We ran DFT (PBE) on HoNdMn7Co10 in R3m and found that its atomic volume is 13.0 Å^3/atom. We ran DFT (PBE) on La2ScAlO6 in P4/mmm and found that its computed minimum vertical band gap is 3.051 eV. We ran MACE-MPA-0 (machine-learned potential) on Rb2PbO2 in P212121 and found that its lowest zone-center optical phonon frequency (negative if imaginary) is 24.72 cm-1. When CoNiSn₂ in Pnnm, #58 is calculated with DFT (PBEsol), the crystal density is 8.882 g/cm3, the average nearest-neighbour interatomic distance is 2.556 angstrom, the unit cell dimension a is 5.093 angstrom, the lattice parameter b is 6.771 angstrom, the c-axis lattice parameter is 3.850 angstrom and the average nearest-neighbor distance at the 8-coordinate Sn site is 2.776 angstrom. When BaReO₃ in Pm-3m, #221 ((111) biaxial strain, ε_∥ = +1.5%, ε_⊥ = 0) is calculated with DFT (PBE), the average nearest-neighbour interatomic distance is 2.210 angstrom, the shortest Re–X distance (X in the first shell) is 2.044 angstrom and the largest Re–ligand distance in the first coordination shell is 2.044 angstrom. We ran DFT-LDA on CoNi₂Si₆ in Immm, #71 (under biaxial strain of -2.4% in the (001) plane) and found that its unit cell dimension a is 3.669 angstrom, its lattice parameter b is 5.194 angstrom, its c-axis lattice parameter is 11.47 angstrom, its crystal density is 5.238 g/cm3, its average nearest-neighbour interatomic distance is 2.262 angstrom and its shortest Ni–X distance (X in the first shell) is 2.265 angstrom. We ran r2SCAN meta-GGA on Mg in Fm-3m and found that its atomic volume is 22.6 Å^3/atom. In experiments on Mg (P63/mmc), the volume is 23.79 Å³/atom (diffraction). When CoZn5O6 in Cm is calculated with MACE-MPA-0 (machine-learned potential) (remark: not the ground state), the atomic volume is 12.4 Å^3/atom. When YMn₃Ta₃Ge₆ in P6mm, #183 is calculated with r2SCAN meta-GGA (remark: doubtful), the atomic volume is 17.3 Å^3/atom. We ran SevenNet-l3i5 (machine-learned potential) on NiCuAl4 in P4/mmm and found that its atomic volume is 15.9 Å^3/atom. We ran DFT (PBEsol) on RbAlPBr in Cc, #9 (under biaxial strain of +1% in the (100) plane) and found that its atomic volume is 31.5 Å^3/atom. When NbV in Cmmm, #65 ((010) biaxial strain, ε_∥ = +2.4%, ε_⊥ = 0) is calculated with DFT (PBEsol) (remark: doubtful: the smearing may have much effect on the result), the strain energy is 21.80 meV per atom. We ran DFT-LDA on Mg₂Cl₃Br in P3m1, #156 and found that its atomic volume is 21.8 Å^3/atom. When GaAlSb₂ in C2/m, #12 (under biaxial strain of -2% in the (001) plane) is calculated with r2SCAN meta-GGA, the average in-plane stress (tensile positive) is -1.906 GPa. We ran DFT (PBE) on LiCaAlF₆ (LiCAF) and found that its formation energy per atom is -3.57 eV/atom. We ran r2SCAN meta-GGA on KBe2BO3F2 in R32 (at 5 GPa) and found that its m_h* (harmonic average over directions) is 3.068 m0. We ran HSE06@PBE on HfGe2SiO8 in Pmmm (+1.5% uniaxial strain along [001]) and found that its computed band-gap energy is 3.44 eV. When WMoS4 in P-6m2 is calculated with PBE+D3(BJ), the lowest zone-center optical phonon frequency (negative if imaginary) is 33.85 cm-1 and the mean electronic dielectric constant ε_∞ is 12.18. We ran DFT (PBEsol) on La₅ScO₉ in R3, #146 and found that its formation energy per atom is -3.50 eV/atom. We ran Stillinger-Weber (force field) on Zn₄SSe₃ in Pm, #6 and found that its atomic volume is 22.1 Å^3/atom. We ran r2SCAN meta-GGA on KMgBi in P4/nmm, #129 and found that its elastic tensor component C33 is 33.94 GPa, its elastic tensor component C44 is 10.58 GPa, its ν_VRH is 0.234, its longitudinal sound speed in the polycrystalline material is 3.043 km s⁻¹, its isotropic aggregate V_S is 1.794 km s⁻¹ and its Debye temperature from elastic constants is 183.4 K. Experiment gives it a Debye temperature of 212 K (single crystal, calorimetric, T^3 term of heat capacity). We ran WC on cubic CaHfO₃ and found that its average electron effective mass is 0.49 m0. We ran PET-MAD-S 1.6 (machine-learned potential) on Cs₂SnBr₆ in Fm-3m, #225 and found that its longitudinal sound speed in the polycrystalline material is 2.074 km s⁻¹, its isotropic aggregate V_S is 1.157 km s⁻¹ and its Debye temperature from elastic constants is 115.7 K. When Bi2TiFeO6 in Amm2 (-4.5% biaxial strain in the (001) plane) is calculated with rVV10+U, the maximum spin magnetic moment on a single atom is 3.739 μ_B. We ran DFT (PBEsol) on Cs₂CdTe₂O₆ in R-3m, #166 and found that its crystal density is 5.532 g/cm3, its average nearest-neighbour interatomic distance is 2.136 angstrom, its unit cell dimension a is 6.046 angstrom, its c-axis lattice parameter is 20.75 angstrom and its average nearest-neighbor distance at the 3-coordinate Te site is 1.883 angstrom. We ran DFT (PBE) on In₂NP in P3m1, #156 and found that its formation energy per atom is 0.09 eV/atom. We ran DFT (PBEsol) on Pb₂CrSe₂Te in P3m1, #156 and found that its D(E) averaged from about 0.2 eV below to about 0.2 eV above E_F is 0.322 states/eV per atom, its spin polarization ratio near the Fermi energy is 4.18 % and its maximum spin magnetic moment on a single atom is 3.100 μ_B. We ran DFT (PBE) on Cd₄SeTe₃ in P-4m2, #115 and found that its atomic volume is 35.1 Å^3/atom. When a nanosheet of PbTiCl₃I₃ (-1.6% in-plane biaxial strain) is calculated with HSEsol, the E_vac − E_VBM is 6.95 eV. We ran SCAN on Pt₂GaBi in Pmmn, #59 (under biaxial strain of -3% in the (001) plane) and found that its D(E) averaged from about 0.2 eV below to about 0.2 eV above E_F is 0.370 states/eV per atom. When ScGe₂NbO₈ in I-4, #82 (+2% strain along [001], no Poisson relaxation) is calculated with DFT (PBE), the computed minimum vertical band gap is 2.993 eV. When PbSiGe₂ in P3m1, #156 (under an applied pressure of 4.5 GPa) is calculated with PW91, the density of states at the Fermi level is 0.213 states/eV per atom and the average v_F is 4.533 10⁵ m/s.